Simulation summary

According to PET-OMat-S+D3(BJ) (machine-learned potential), Na₄BaAs₂ (space group R-3m) (remark: without LO-TO splitting) has a highest-frequency Γ mode without LO–TO splitting of 222 cm-1.

According to GGA-PBEsol, Ta3Nb3Ir2 (space group R32) (remark: without LO-TO splitting) has a highest-frequency Γ mode without LO–TO splitting of 294 cm-1.

At the r²SCAN level, Cu4Mg2SiGeS8 (space group Pm) (remark: without LO-TO splitting) shows a highest-frequency Γ mode without LO–TO splitting of 503 cm-1.

According to PET-OMAD-S (machine-learned potential), Sn7STe6 (space group R-3m) (remark: without LO-TO splitting) has a highest-frequency Γ mode without LO–TO splitting of 178 cm-1.

At the optB88-vdW level, 3R-niobium diselenide (remark: without LO-TO splitting) shows a highest-frequency Γ mode without LO–TO splitting of 268 cm-1.

According to r²SCAN, CuInAl3GaO8 (space group R3m) (-1% biaxial strain in the (0001) plane) (remark: without LO-TO splitting) has a highest-frequency Γ mode without LO–TO splitting of 794 cm-1.

According to GGA-PBEsol, ScIn₂AlN₄ (space group R-3m) (at 4 gigapascals) (remark: without LO-TO splitting) has a highest-frequency Γ mode without LO–TO splitting of 649 cm-1.

According to GGA-PBEsol, Mg₂Sc₂Cu₃ (space group R-3m) (remark: without LO-TO splitting) has a highest-frequency Γ mode without LO–TO splitting of 287 cm-1.

According to r²SCAN, MgCd5S2Te4 (space group P3m1) (at 6 GPa) (remark: without LO-TO splitting) has a highest-frequency Γ mode without LO–TO splitting of 411 cm-1.

According to GGA-PBEsol, Ba4PtP (space group P2/m) (+0.5% biaxial strain in the (010) plane) (remark: without LO-TO splitting) has a highest-frequency Γ mode without LO–TO splitting of 208 cm-1.

As measured, unstrained TaS2 (2H, P63/mmc) has a highest zone-centre phonon of 404 cm⁻¹ (single crystal, 300 K, Raman spectroscopy). According to vdW-DF3-opt1, 1T-tantalum disulfide (+3.6% [11-20] uniaxial strain) (remark: without LO-TO splitting) has a highest-frequency Γ mode without LO–TO splitting of 364 cm-1.

When CuAlS2 (I-42d) at ambient pressure is measured, the highest zone-centre phonon is 446 cm⁻¹ (single crystal, 300 K, Raman scattering). According to r²SCAN, copper aluminum disulfide (CuAlS₂) (space group P-4m2) (at 9 gigapascals) (remark: without LO-TO splitting) has a highest-frequency Γ mode without LO–TO splitting of 498 cm-1.

According to HSE, ordered Cd₀.₂₅Mg₀.₇₅Te (space group Pmm2) (remark: without LO-TO splitting) has a highest-frequency Γ mode without LO–TO splitting of 275 cm-1.

At the r2SCAN+rVV10 level, zirconium ditelluride (ZrTe₂) (space group R-3m) (remark: without LO-TO splitting) shows a highest-frequency Γ mode without LO–TO splitting of 214 cm-1.

At the HISS level, HfNiSi (space group P4/nmm) (remark: without LO-TO splitting) shows a highest-frequency Γ mode without LO–TO splitting of 390 cm-1.

At the GGA-PBEsol level, dimanganese arsenide (Mn₂As) (space group P4/nmm) (+3% [100] uniaxial strain) (remark: without LO-TO splitting) shows a highest-frequency Γ mode without LO–TO splitting of 332 cm-1.

At the r²SCAN level, Ga7Sb5As2 (space group R3m) (at 1 GPa) (remark: without LO-TO splitting) shows a highest-frequency Γ mode without LO–TO splitting of 260 cm-1.

According to GGA-PBEsol, TlPS₃ (space group Immm) (remark: without LO-TO splitting) has a highest-frequency Γ mode without LO–TO splitting of 629 cm-1.

According to GFN1-xTB (tight binding), InGa₃Al₂P₆ (space group P3m1) (remark: without LO-TO splitting) has a highest-frequency Γ mode without LO–TO splitting of 392 cm-1.

At the GGA-PBEsol level, SrPt₂Zn₃ (space group P6/mmm) (+3.38% shear, axes [11-20] and [1-100]) (remark: without LO-TO splitting) shows a highest-frequency Γ mode without LO–TO splitting of 227 cm-1.

According to LDA, Y₃PS₂ (space group Immm) (remark: without LO-TO splitting) has a highest-frequency Γ mode without LO–TO splitting of 332 cm-1.

According to GGA-PBEsol, CsNa₂Sc₃Se₆ (space group Cm) (remark: without LO-TO splitting) has a highest-frequency Γ mode without LO–TO splitting of 281 cm-1.

At the GGA-PBEsol level, MoTaAlC (space group P6₃mc) (remark: without LO-TO splitting) shows a highest-frequency Γ mode without LO–TO splitting of 667 cm-1.

According to rVV10, ZnCdAl₂I₈ (space group P1) (remark: without LO-TO splitting) has a highest-frequency Γ mode without LO–TO splitting of 359 cm-1.

According to GGA-PBEsol, MoRh₆Si (space group P4/mmm) (remark: without LO-TO splitting) has a highest-frequency Γ mode without LO–TO splitting of 269 cm-1.

According to r²SCAN, Ba₄ZnCuO₆ (space group C2/m) (remark: without LO-TO splitting) has a highest-frequency Γ mode without LO–TO splitting of 533 cm-1.

At the PET-OMAD-S (machine-learned potential) level, RbLaSe₂ (space group R-3m) (remark: without LO-TO splitting) shows a highest-frequency Γ mode without LO–TO splitting of 140 cm-1.

At the r²SCAN level, CdAs2 (space group I4122) (-0.8% uniaxial strain along [110]) (remark: without LO-TO splitting) shows a highest-frequency Γ mode without LO–TO splitting of 256 cm-1.

According to PET-MAD-S 1.6 (machine-learned potential), Li3InAl2Te6 (space group I-4) (remark: without LO-TO splitting) has a highest-frequency Γ mode without LO–TO splitting of 347 cm-1.

At the PET-OMat-S (machine-learned potential) level, SrSnAs (space group Cmcm) (remark: without LO-TO splitting) shows a highest-frequency Γ mode without LO–TO splitting of 168 cm-1.

At the LDA level, Cu2CdGeS2Se2 (space group Fmm2) (remark: without LO-TO splitting) shows a highest-frequency Γ mode without LO–TO splitting of 339 cm-1.

According to r²SCAN, barium yttrium oxide (BaY₂O₄) (space group Fd-3m) (remark: without LO-TO splitting) has a highest-frequency Γ mode without LO–TO splitting of 565 cm-1.